DFT results

Formula; Symmetry; Theory; Result; experiment
Hg2Zn2Sn3GeP8; P-4, #81; r²SCAN+rVV10; volume 23 Å³/atom; -
Lu8Si8O27; P1; r2SCAN; ΔHf -3.4 eV per atom; -
MgZr2N3; I4/mmm, #139; r2SCAN; ΔHf -1.7 eV per atom; -
zinc blende MgSe; -; r²SCAN+rVV10; K0 51 GPa; MgSe (Fm-3m): bulk modulus = 62.8 GPa (powder, energy-dispersive X-ray diffraction under pressure)
LiYGaPN4; I-4, #82; an estimate of Ce³⁺'s light (PBEsol ΔSCF and a learned potential's force constants); "estimated Stokes shift for trivalent cerium 0.15 eV; estimated spectral width of each of the two luminescence bands of trivalent cerium at 300 K 161 meV"; -
Zn6PtO8; Pnnm, #58; HSE06; volume 12 Å³/atom; -
Rb5Ti24Cl29; C2/m, #12; r²SCAN+rVV10; "crystal density 3.42 g/cm3; E_hull (compound itself excluded from the hull) 39 meV per atom; cohesive energy of the solid 4.33 eV per atom; electronic density of states at the Fermi level N(EF) 0.17 per eV per atom"; -
SrZnSn2O6; P4_2/nmc, #137; r²SCAN+rVV10; ΔHf -2.2 eV per atom; -